First-principles data

ordered CdS0.5Se0.5 (No. 115), +2% strain along [001], no Poisson relaxation | PBEsol | hole mass (harmonic mean over directions): 0.188 m_e | energy relative to the unstrained cell: 1.786 meV/atom | uniaxial stress, positive in tension: 1.353 GPa
AlB2-type B2Sc (No. 191), at a pressure of 10 GPa | PBEsol | bulk modulus: 238 GPa; vs expt.: B2Sc (P6/mmm): bulk modulus 196 GPa (powder, high-pressure X-ray diffraction)
KSbZn (No. 194) | PBEsol | bulk modulus: 28 GPa
delafossite AlCuO2 (No. 166) | PBEsol | elastic constant C33: 581.0 GPa | elastic constant C44: 37.94 GPa | Poisson's ratio (Hill average): 0.304 | longitudinal speed of sound in a polycrystal: 7.548 km/s | transverse speed of sound in a polycrystal: 4.007 km/s | elastic Debye temperature: 620.3 K
N3TiZr2 (No. 139), cell parameters taken from HfZr2N3 | PBEsol | density of states within about 0.2 eV of the Fermi level: 0.384 states/eV per atom | Drude plasma energy (mean over directions): 6.833 eV | Drude plasma energy (in the basal plane): 7.678 eV | Drude plasma energy (along c): 4.708 eV | resistivity times mean free path, ρλ (mean over directions): 7.896 10⁻¹⁶ Ω m² | resistivity times mean free path, ρλ (in the basal plane): 6.556 10⁻¹⁶ Ω m²
AlCuRu2 (No. 225) | PBE (remark: doubtful: it includes the strain energy of another functional's geometry) | formation energy: -0.06 eV/atom
antifluorite Be2C, -1.6% isotropic strain within the (001) plane | PBE | energy relative to the unstrained cell: 7.424 meV/atom | mean in-plane stress, positive in tension: -9.950 GPa
zinc-blende BP (No. 216), -2% [111] uniaxial strain | PBEsol | bulk modulus: 180 GPa; vs expt.: unstrained BP (zincblende, F-43m): bulk modulus 170 GPa
InAlP2 (P-4m2), +1.6% biaxial strain in the (100) plane | PBEsol | volume: 23.2 Å³/atom
half-Heusler LuNiSb (F-43m) | LDA | lowest optical phonon at the zone centre (negative if imaginary): 167.1 cm⁻¹
Al6LiSc (No. 225) | optB88-vdW | bulk modulus: 68 GPa
IrRhAg2 (P3m1) | PET-OMat-S (machine-learned potential) | elastic constant C44: 35.71 GPa | Poisson's ratio (Hill average): 0.333 | longitudinal speed of sound in a polycrystal: 4.213 km/s | transverse speed of sound in a polycrystal: 2.109 km/s | elastic Debye temperature: 280.5 K
Hg2MgTe3 (No. 156) | PET-OMAD-S (machine-learned potential) | formation energy: -0.36 eV/atom
ordered Sc0.5In0.5N (No. 115) | MACE-MPA-0 (machine-learned potential) | bulk modulus: 119 GPa
blue gold (AuIn2) | LAK | density of states within about 0.2 eV of the Fermi level: 0.300 states/eV per atom | mean Fermi velocity: 12.65 10⁵ m/s
C2HfTa (No. 164) | PBEsol | phonon-limited resistivity at 300 K: 33.1 μΩ cm